DFT results

According to r2SCAN, AlSc$_{2}$N [P6$_{3}$/mmc, no. 194] has an ab-plane electron-phonon resistivity at 300 K of 26.12 micro-ohm cm, a phonon-limited resistivity along the c axis at 300 K of 102.9 micro-ohm cm, an EPC constant λ of 0.543 and a mean free path l$_{e}$ of conduction electrons at 300 K of 4.060 nm.

At the LDA level, MgSiAsP [I212121] (remark: doubtful: it includes the strain energy of another functional's geometry) shows a formation energy of -0.36 eV per atom.

According to BLYP, SrNi2Cu3 [P6/mmm] (remark: doubtful) has a DOS near E$_{F}$ (about ±0.2 eV) of 0.576 states/eV per atom.

At the r2SCAN level, ordered PbS$_{0.5}$Se$_{0.25}$Te$_{0.25}$ [P4mm, no. 99] (+4.5% uniaxial deformation along [100]) shows a volume per atom of 30.4 Å^3/atom.

According to HSE06+D3, ZrCl$_{4}$ (zirconium tetrachloride) [I-42m, no. 121] (at 2 GPa) has a volumetric change of -19.54 %.

At the HSE06 level, AlPt2Zn2Ga2 [R-3m] (on the lattice of MgPt2Zn2Ga2) shows a DOS near E$_{F}$ (about ±0.2 eV) of 0.266 states/eV per atom.

At the r2SCAN level, RbCsTeF$_{6}$ [P3, no. 143] (-1% (0001) biaxial strain) shows a lattice parameter a of 6.590 Å, a c-axis length of 4.452 Å, a ρ$_{calc}$ of 4.561 g cm⁻³, a ⟨d$_{NN}$⟩ of 2.244 Å, a smallest first-neighbour distance of tellurium of 1.976 Å and a longest center-to-vertex distance in the Te coordination polyhedron of 2.151 Å.

According to r2SCAN, NbMo2 [Cmmm] (on the lattice of WMo2) has a resistivity ρ at 300 K of 4.2 micro-ohm cm.

According to PET-OMat-S (machine-learned potential), RuRh$_{2}$Ta [P4/mmm, no. 123] has a wavenumber of the lowest-lying optical phonon at the Brillouin zone centre (negative if imaginary) of 123.9 1/cm.

At the HISS level, Pb2SnSSe2 [P-3m1] (+2% biaxial strain in the (10-10) plane) shows a volume per atom of 28.1 Å^3/atom.

At the PBEsol level, RhGe$_{2}$ [Pnnm, no. 58] shows a wavenumber of the lowest-lying optical phonon at the Brillouin zone centre (negative if imaginary) of 50.71 1/cm, an EPC constant λ of 0.520 and a mean free path l$_{e}$ of conduction electrons at 300 K of 5.531 nm.

According to PET-OMat-S (machine-learned potential), ordered Cs$_{0.5}$Rb$_{0.5}$LiTe [P4mm, no. 99] has a G$_{Hill}$ of 9.32 GPa, a Young's modulus (Voigt–Reuss–Hill average) of 23.41 GPa, a c$_{11}$ of 32.19 GPa, a c$_{12}$ of 8.98 GPa, a c$_{13}$ of 10.23 GPa and a c$_{33}$ of 22.27 GPa.

According to r2SCAN, InMgBr$_{2}$Cl [P4/mmm, no. 123] has a wavenumber of the lowest-lying optical phonon at the Brillouin zone centre (negative if imaginary) of -30.80 1/cm.

According to rVV10, AgNiC$_{4}$N$_{4}$ [Cmcm, no. 63] has a volume per atom of 16.5 Å^3/atom.

At the r2SCAN level, In$_{2}$Ag$_{2}$MgLa [P-3m1, no. 164] shows an ab-plane electron-phonon resistivity at 300 K of 29.66 micro-ohm cm, a phonon-limited resistivity along the c axis at 300 K of 47.61 micro-ohm cm, an EPC constant λ of 0.651 and a mean free path l$_{e}$ of conduction electrons at 300 K of 4.682 nm.

According to MACE-MPA-0 (machine-learned potential), AlCuPdIr [F-43m, no. 216] has a volume per atom of 13.7 Å^3/atom.

At the PBEsol+D3(BJ) level, OsScNaH$_{6}$ [F-43m, no. 216] (remark: without LO-TO splitting) shows a maximum zone-center phonon frequency (no LO-TO splitting) of 2006 1/cm.

According to LDA, ZnGa2PbN4 [Pmm2] has a volume per atom of 12.5 Å^3/atom.

According to PBEsol, AsTeF [P63mc] has a hole effective mass m$_{h}$* harmonically averaged over directions of 0.647 m0.

At the HSE12+SOC level, Ga$_{2}$ZnAuLa [I-4m2, no. 119] (cell parameters taken from LaCuZnGa$_{2}$) shows a theoretical electronic band gap of 0.00 eV.

According to DD-RSH-CAM, CdAgLaSb$_{2}$ [P3m1, no. 156] (at 2 GPa) has a theoretical electronic band gap of 0.31 eV.

According to LDA, Nb$_{3}$C [Immm, no. 71] has a DOS near E$_{F}$ (about ±0.2 eV) of 0.759 states/eV per atom and an average electron speed at the Fermi level of 3.340 10⁵ m/s.

In experiments on unstrained BN (F-43m), the volume is 5.91 Å³/atom (diffraction). At the r2SCAN level, zinc blende boron nitride (+1.6% (110) biaxial strain) shows a volume per atom of 6.1 Å^3/atom.

At the rMS-RPBEl level, W$_{2}$AlTa [Fm-3m, no. 225] shows a volume per atom of 16.0 Å^3/atom.

According to PBEsol, Ti4NiPt3Ge4 [P-43m] has a longitudinal sound speed in the polycrystalline material of 5.257 km/s, a v$_{t}$ (polycrystal) of 2.736 km/s and a Debye temperature (elastic) of 357.1 K.

At the r2SCAN level, Fr2MnI2Cl4 [I4/mmm] (+0.5% biaxial strain in the (001) plane) shows a lattice parameter a of 8.168 Å, a c-axis length of 9.439 Å, a ρ$_{calc}$ of 4.728 g cm⁻³, a ⟨d$_{NN}$⟩ of 2.723 Å, a smallest first-neighbour distance of manganese of 2.281 Å and a longest center-to-vertex distance in the Mn coordination polyhedron of 2.281 Å.

At the PBEsol level, Al$_{9}$NbTaHf [Fmm2, no. 42] (remark: without LO-TO splitting) shows a maximum zone-center phonon frequency (no LO-TO splitting) of 370 1/cm.

According to r²SCAN+D3(BJ), ordered Ta$_{0.5}$Nb$_{0.5}$BiO$_{5}$ [Amm2, no. 38] has a m$_{e}$* of 0.99 m0.

According to PET-OMAD-S (machine-learned potential), LiAlTe$_{2}$ (lithium aluminum telluride) [P3m1, no. 156] has a maximum zone-centre vibrational frequency of the computational cell of 355.9 1/cm.

At the WC level, Pt$_{9}$NiMn$_{2}$ [P-3m1, no. 164] (+1.6% (0001) biaxial strain) shows a DOS near E$_{F}$ (about ±0.4 eV) of 1.112 states/eV per atom, an electron spin polarization in an energy window around E$_{F}$ of 0.93 % and a maximum atom-resolved spin moment of 3.720 μB.

According to r2SCAN, NbCu$_{3}$SeTe$_{3}$ [R3m, no. 160] has a lattice parameter a of 8.279 Å, a c-axis length of 10.34 Å, a ρ$_{calc}$ of 6.052 g cm⁻³ and a ⟨d$_{NN}$⟩ of 2.509 Å.

At the PET-OMAD-S (machine-learned potential) level, ordered K$_{0.25}$Na$_{0.25}$Li$_{0.5}$BeSb$_{0.5}$P$_{0.5}$ [Cm, no. 8] shows a formation energy of -0.33 eV per atom.